| Formula | Space group | Functional | Result | experimental value |
|---|---|---|---|---|
| FePtF6 | R-3 | r²SCAN+U | volume 12.7 Å³/atom | - |
| CoCl2 | Fm-3m | r²SCAN+rVV10 | density 3.84 g/cm³; energy above competing phases 368 meV/atom; cohesive energy 3.24 eV/atom | CoCl2 (R-3m): cohesive energy = 3.47 eV per atom; CoCl2 (hexagonal, R-3m): density = 3.356 g/cm³ (298 K) |
| NaBiTi2O6 | P4mm | HSE06 | calculated band gap 3.22 eV | NaBiTi2O6 (alloy, R3c): band gap = 3.26 eV (diffuse reflectance) |
| BaGe2P2 | P42mc | PBE | formation energy -0.54 eV/atom | - |